DFT results

formula	symmetry	system	measured	method	result
GeSi4C7	P-6	-	-	PBE+D3(BJ)	stiffness matrix element C33 36.67 GPa; stiffness matrix element C44 7.76 GPa; Hill-averaged Poisson ratio 0.258
Fe$_{3}$P$_{2}$O$_{10}$	C2/m	[100] axis strained uniaxially by +2%	-	BLYP	magnetic moment 0.78 μ_B/atom
RhCo$_{2}$	P-3m1	-	-	r²SCAN	magnetic moment 1.36 μ_B/atom
BaSrTe$_{2}$O$_{6}$	Pm	-	-	r²SCAN	calculated band gap E$_{g}$ 2.14 eV
Ag$_{2}$CdMnCl$_{6}$	R3	-	-	GGA-PBEsol	cell parameter a 6.599 Å; cell length c 17.75 Å; ρ 4.434 g/cc; ⟨d$_{NN}$⟩ 2.528 Å
WMoS4	R3m	+3% biaxial strain in the (0001) plane	-	PBE+D3(BJ)	atomic volume 18.0 Å^3/atom
HfCl$_{4}$	P2/c	[001] axis strained uniaxially by -2%	unstrained HfCl4 (P2/c): volume = 27.35 Å³/atom (diffraction)	PET-MAD-S 1.6+D3(BJ) (machine-learned potential)	atomic volume 27.0 Å^3/atom
TaW$_{6}$	I4/mmm	ε$_{biax}$ = -0.75% in the (001) plane	-	GGA-PBE	atomic volume 16.3 Å^3/atom
CaCl2-type CaBr$_{2}$	Pnnm	ε$_{biax}$ = +2.4% in the (100) plane	-	GGA-PBEsol	distance from Ca to its farthest first-shell neighbor 2.899 Å; strain perpendicular to the (100) plane -2.873 %
InGa3Se4	P3m1	-	-	PET-MAD-S 1.6+D3(BJ) (machine-learned potential)	stiffness matrix element C44 9.40 GPa
CuAgB$_{2}$H$_{8}$	P3m1	-	-	GGA-PBEsol	average electron effective mass 0.61 m_0
PbHfO$_{2}$S	P4/mmm	at 7.5 GPa	-	HSE06@PBE	calculated lowest direct band-gap energy E$_{dir}$ 1.862 eV
GaAl	R-3m	-	-	GGA-PBE	atomic volume 17.6 Å^3/atom
HfZrSi$_{2}$O$_{8}$	I-4m2	ε$_{biax}$ = +2% in the (110) plane	-	HSE06@PBE	calculated band gap E$_{g}$ 6.79 eV
WPtTe$_{4}$	P2/m	-	-	r²SCAN+rVV10	enthalpy of formation -0.05 eV/atom
Ge$_{5}$Si$_{7}$	P3m1	[1-100] axis strained uniaxially by +1%	-	GGA-PBEsol	cell parameter a 3.925 Å; cell length c 19.30 Å; ρ 3.631 g/cc; ⟨d$_{NN}$⟩ 2.390 Å; distance from silicon to the closest atom in its first coordination shell 2.368 Å; distance from Si to its farthest first-shell neighbor 2.418 Å